DFT results

wolframite-type scandium orthotantalate, Ir dopant on a Ta site, 25% Ir-doped | r2SCAN meta-GGA | total spin moment ms of the cell: 2 μ_B
TiRuRhAl (F-43m), (110) surface, 6.4 Å film | DFT (PBEsol) | surface formation energy: 2.65 J/m²
PdMnTe4, (010) surface slab, film thickness ca. 8 Å, Miller–Bravais indices {11-20} in the hexagonal parent, Fe substitution at the outermost Mn positions | DFT (PBEsol) | net magnetization: 0.39 μB per atom
Ni2PtFe (I-4m2), (100) facet, d_slab = 7.3 Å | r2SCAN meta-GGA | WF: 4.80 eV
B3PN2 (Cmcm) | vdW-DF | average electron effective mass: 0.60 mₑ
antimony(III) selenide (C2/m) | r2SCAN+D3(BJ) | K0: 35 GPa; vs experimental value: Sb2Se3 (Pnma): bulk modulus = 32.7 GPa (powder, pressure-volume equation of state)
CaCu4Al8 (C2/m), Pb substituting for Al (14-fold site), 1 in 16 | r2SCAN meta-GGA | a-axis lattice constant: 10.34 Å | cell parameter along the b axis: 8.783 Å | c-axis lattice parameter: 5.166 Å | ⟨dNN⟩ (dopant site, 14-fold coordination): 3.004 Å | change in cell volume per atom: 3.509 %
Ga6AgSr (P4/mmm) | HSE12s | atomic volume: 20.7 Å3/atom
silicon monoselenide (Cmc21), freestanding sheet, 1-layer | HSE06+D3 (remark: doubtful) | electron affinity: 4.14 eV
Ga4Cu2Au3Ag (Amm2) | PET-OMat-S (machine-learned potential) | atomic volume: 16.5 Å3/atom
Fe2CoGe (F-43m) | r2SCAN meta-GGA | E_f: -0.12 eV atom⁻¹
Sc5MgSe6 (C2/m) | r2SCAN+D3(BJ)-ATM | average DOS within approximately ±0.4 eV of the Fermi level: 0.547 states/eV per atom